Calculations on PdNa₂ClBr₃ (Amm2) with HSE06 hybrid DFT yield a calculated minimum direct energy gap of 2.105 eV.
Calculations on SbNbO₄ (I4₁/a) with SevenNet-0 (machine-learned potential) yield an atomic volume of 13 A^3/atom. Experiment gives SbNbO4 (Pna21) a volume of 13.47 Å³/atom (diffraction).
Calculations on Mo₅Nb₃ (P4̄m2) with r²SCAN+SOC yield an atomic volume of 16 A^3/atom.
With r²SCAN+SOC, we obtain for AlNb₂Zr (P4/mmm) a formation energy of -0.1 eV atom⁻¹.
With HSE06+D3, we obtain for Sr₂TeI₂ (P3̄m1) a calculated minimum direct energy gap of 4.102 eV.
Calculations on Sn₂Si₇C (R3m) (+0.75% (0001) biaxial strain) with GFN1-xTB (tight binding) yield an atomic volume of 21 A^3/atom.
Calculations on hexagonal GaInO₃ (P6₃/mmc) (under uniaxial strain of -1.5% in the [112̄0] direction) with r²SCAN+D4 yield a calculated Eg of 2.3 eV. Measurements on unstrained GaInO3 (β-Ga2O3 type, C2/m) find a band gap of 3.3 eV (approximate).
Calculations on B₅N₃P₂ (Cm) with TPSS yield a D(E) averaged from about 0.4 eV below to about 0.4 eV above EF of 0.134 states/eV per atom.
With r2SCAN meta-GGA, we obtain for HfAg₂SeTe₂ (Cmc2₁) (remark: doubtful) a directionally averaged hole effective mass (harmonic mean) of 0.622 m0.
Calculations on MnCuGdGe₂ (I4̄m2) (-2.4% (100) biaxial strain) with DFT (PBEsol) yield a c-axis length of 10.23 Å, a ρ of 8.553 g cm⁻³, an average distance from each atom to its closest neighbor of 2.526 Å, a minimum first-shell distance around Cu of 2.385 Å, a d_max from Cu to its first coordination shell of 2.415 Å and a strain component in the direction normal to (100) of 1.990 %.
With r2SCAN meta-GGA, we obtain for β-SrBr₂ an a of 7.407 Å, a ρ of 4.044 g cm⁻³, an average distance from each atom to its closest neighbor of 3.207 Å and an average distance from Br to its 4 nearest neighbors of 3.207 Å. As measured, SrBr2 (P4/n) has a density of 4.2 g/cm³ (297 K).
With HSE06 hybrid DFT, we obtain for ZnMo₂ (P3̄m1) an atomic volume of 15 A^3/atom.
With DFT (PBEsol), we obtain for GaAl₇C₂O₈ (Cm) a one-third of the trace of the high-frequency dielectric tensor of 3.436 and a directionally averaged long-wavelength refractive index of 1.854.
Calculations on Lu₂CaO₄ (Cmcm) with HSE06 hybrid DFT yield a calculated Eg of 4.8 eV.
Calculations on SnGe₅C₂ (Cmm2) with DFT-LDA yield an atomic volume of 17 A^3/atom.
Calculations on rhombohedral AlLaO₃ (under uniaxial strain of -1.2% in the [11̄00] direction) with DFT (PBEsol) yield a calculated Eg of 3.8 eV. In the lab, unstrained AlLaO3 (perovskite, R-3c) shows a band gap of 5.6 eV.
Calculations on As2S2Se (R-3m) with DFT-LDA (remark: doubtful) yield a directionally averaged hole effective mass (harmonic mean) of 0.324 m0.
With rev-vdW-DF2, we obtain for SnIrTe₄ (C2/m) (under uniaxial strain of +3% in the [001] direction) a D(E) averaged from about 0.2 eV below to about 0.2 eV above EF of 0.466 states/eV per atom.
With HSE06 hybrid DFT, we obtain for ZnTi₃N₂ (P6₃/mmc) a calculated Eg of 0.0 eV.
With r²SCAN+rVV10, we obtain for MnO (F4̄3m) an atomic volume of 13 A^3/atom. When MnO (Fm-3m) is measured, the volume is 10.99 Å³/atom (diffraction).
With DFT (PBEsol), we obtain for MgZnIn (F-43m) a D(E) averaged from about 0.4 eV below to about 0.4 eV above EF of 0.346 states/eV per atom.
Calculations on TaRbF₆ (Fm3̄m) (under uniaxial strain of +3% in the [111] direction) with evGW0@r²SCAN yield a calculated Eg of 12.0 eV.
Calculations on scheelite WSrO₄ (I4₁/a) (under uniaxial strain of +0.8% in the [110] direction) with SCAN0 yield a calculated minimum direct energy gap of 7.089 eV.
With vdW-DF-cx, we obtain for Pt₂Mo (Immm) a D(E) averaged from about 0.2 eV below to about 0.2 eV above EF of 0.626 states/eV per atom and a mean Fermi speed of 5.229 10⁵ m/s.